DFT results

We ran DFT-r2SCAN on copper mercury selenide (Cu₃HgSe₄) [#215] and found that its calculated energy gap is 0.0 eV.
We ran DFT-r2SCAN on Sc₅O₂N₃ [#71] and found that its magnetization M is 0.0 μB per atom.
We ran DFT-HSE06 on In₁₅NiY₁₅CaO₄₈ [#1] and found that its magnetization M is 0.0 μB per atom.
We ran DFT-r2SCAN on rubidium scandium zirconium nitride (RbSc₄Zr₃N₈) [#166] and found that its DOS at the Fermi level is 0.076 per eV per atom.
When Fe2GaB2 [Cmcm] is calculated with DFT-r2SCAN, the mass density is 6.88 g/cm³, the formation energy with respect to competing phases is 60 meV per atom, the atomisation energy per atom is 5.06 eV per atom and the DOS at the Fermi level is 0.40 per eV per atom.
We ran DFT-r2SCAN on ZnAl2Se4 [Fd-3m] and found that its ΔEf is -0.9 eV per atom.
When intermetallic CsHg₂ [#74] is calculated with r2SCAN+rVV10, the ΔEf is -0.3 eV per atom.
We ran DFT-r2SCAN on intermetallic Sc₃Ni [#62] and found that its mass density is 3.92 g/cm³, its formation energy with respect to competing phases is -5 meV per atom, its atomisation energy per atom is 4.44 eV per atom and its DOS at the Fermi level is 1.08 per eV per atom.
We ran DFT-HSE06 on lanthanum lutetium oxide [#148] and found that its calculated energy gap is 4.4 eV. In experiments on LaLuO3 (perovskite, Pnma), the optical gap is 5.6 eV.
We ran r2SCAN+U on Ba8Cu4(AsO4)7(PO4) [Pm] and found that its shear modulus μ is 22 GPa and its E is 60 GPa.
When BaLaTh2Sb3Te [P4/mmm] is calculated with DFT-r2SCAN, the cell volume per atom is 35 A^3/atom.
When nickel palladium boride (Ni₉Pd₂B₁₀) [#12] is calculated with DFT-PBEsol, the cell volume per atom is 8 A^3/atom.
We ran r2SCAN+rVV10 on the (202̄1) facet of lutetium aluminum telluride (LuAl₃Te₆) [#163] and found that its specific surface energy is 0.4 J/m2.
We ran DFT-r2SCAN on orthorhombic zinc tantalate and found that its magnetization M is 0.0 μB per atom.
When LuGd₇Si₆O₂₄ [#146] is calculated with DFT-HSE06, the cell volume per atom is 13 A^3/atom.
When magnesium platinum oxide (Mg₂PtO₄) [#91] is calculated with a hybrid's calculation of manganese's light (HSE06 ΔSCF on r2SCAN+U's structure, scaled to measurement), the Mn²⁺ photoluminescence (PL) energy is 2.19 eV.
We ran DFT-r2SCAN on Th2AlC [P63/mmc] and found that its ΔEf is -0.2 eV per atom.
When HgK₂GeS₄ [#121] is calculated with the study of doping limits (r2SCAN, against HSE06's band edges), the lowest Fermi level attainable by p-type doping, referenced to the VBM is 0.70 eV, the n-type dopability limit below the conduction-band minimum (CBM) is 1.43 eV and the max(n-type doping limit below CBM, p-type doping limit above VBM) is 1.43 eV.
When Pd₇SrClF₁₅ [#146] is calculated with DFT-r2SCAN, the ΔEf is -1.7 eV per atom.
We ran DFT-r2SCAN on Mo2Pd [C2/m] (no spin) and found that its mass density is 10.72 g/cm³, its atomisation energy per atom is 5.13 eV per atom and its DOS at the Fermi level is 0.66 per eV per atom.
We ran DFT-r2SCAN on intermetallic TiZnGa₂ [#123] and found that its magnetization M is 0.0 μB per atom.
We ran r2SCAN+U on magnesium iron vanadium oxide (MgFe₅V₆O₂₄) [#2] (remark: the magnetic order is undecided) and found that its maximum local moment m_max is 3.98 μB, its saturation magnetization is 0.11 T and its energy by which FM order is favored over the best competing order is -19 meV per magnetic atom.
We ran r2SCAN+rVV10 on TlPa3O8 [P-3m1] and found that its ΔEf is -3.4 eV per atom.
We ran DD-r2SCANH with spin-orbit coupling on calcite-type gallium borate and found that its calculated energy gap is 7.9 eV.